Calculations on cubic SrTiO3 (Pm-3m) with PBE+D3 yield an energy of formation of -3.23 eV per atom. Experimentally, it has a formation enthalpy of -1680.7 kJ/mol, or -3.4839 eV/atom (298 K).
Calculations on antimonselite (diantimony triselenide) with AM05 yield an energy of formation of -0.26 eV per atom. In the lab, Sb2Se3 (Pnma) shows a formation enthalpy of -127.7 kJ/mol (298 K).
With B3LYP, we obtain for rock-salt YS (Fm-3m) an energy of formation of -2.17 eV per atom.
Calculations on Na3VB6O13 (P212121) with HSEsol yield an energy of formation of -2.52 eV per atom.
Calculations on Sr3Cu2Sc2O5S2 (I4/mmm) with r2SCAN yield an energy of formation of -2.65 eV per atom.
With RPBE, we obtain for RbAg2SbS4 (No. 154) (remark: it relaxed far from the starting structure) an energy of formation of -0.40 eV per atom.
With MS2, we obtain for β-palladium monohydride an energy of formation of -0.02 eV per atom.
With r²SCAN+rVV10, we obtain for CaB6 (Pm-3m) an energy of formation of -0.47 eV per atom. Measurements on CaB6 (Pm-3m) find a formation enthalpy of -28.6 kcal/mol (298 K).
With r²SCAN+rVV10, we obtain for Heusler LiPd2Ge an energy of formation of -0.58 eV per atom.
Calculations on fluorite-type AuIn2 with r²SCAN+rVV10 yield an energy of formation of -0.29 eV per atom. Measurements on it find a formation enthalpy of -18 kcal/mol (298.15 K).
Calculations on SmPd2Al3 (No. 191) with OFR2 yield an energy of formation of -0.87 eV per atom.
With r²SCAN, corrected for spin-orbit coupling, we obtain for Pb2VO2(SeO3)2Cl (No. 4) an energy of formation of -1.42 eV per atom.
Calculations on FeB-type hafnium monosilicide with r²SCAN-L yield an energy of formation of -0.73 eV per atom. As measured, HfSi (Pnma) has a formation enthalpy of -0.737 eV/atom (298 K).
Calculations on β-sodium ferrite with revPBE+D3 yield an energy of formation of -1.49 eV per atom. In the lab, it shows a formation enthalpy of -698.3 kJ/mol (orthorhombic, 298 K).
With LDA, we obtain for filled skutterudite CeFe4P12 an energy of formation of -0.81 eV per atom.
Calculations on PdPb2 (No. 140) with revTPSS yield an energy of formation of -0.20 eV per atom.
Calculations on marcasite-type RuSb2 (Pnnm) with r²SCAN-L yield an energy of formation of -0.23 eV per atom. In experiments on it, the formation enthalpy is -50.39 kJ/mol (powder, high-temperature direct synthesis calorimetry).
Calculations on C1b MnPtSn with B3LYP yield an energy of formation of -0.62 eV per atom.
Calculations on Heusler Pd2TiSn (No. 225) with PBE+D3 yield an energy of formation of -0.63 eV per atom.
Calculations on chalcopyrite AgInS2 (I-42d) with HSE06 yield an energy of formation of -0.56 eV per atom.
With B3LYP, we obtain for Cu3CdTi4O12 (No. 204) an energy of formation of -2.32 eV per atom.
With optB88-vdW, we obtain for demicheleite-(I) (bismuth thioiodide) an energy of formation of -0.46 eV per atom. When BiSI (Pnma) is measured, the formation enthalpy is -121.7 kJ/mol, or -0.4204 eV/atom (powder, 298 K, EMF of concentration cells).
Calculations on Sm4GaSbS9 (No. 41) with rVV10 yield an energy of formation of -1.63 eV per atom.
With MACE-MPA-0 (a learned potential that was trained on PBE), at its own relaxed structure and not DFT's, we obtain for A15 V3Ge an energy of formation of -0.33 eV per atom. When it is measured, the formation enthalpy is -141.2 kJ/mol (cubic, 298 K).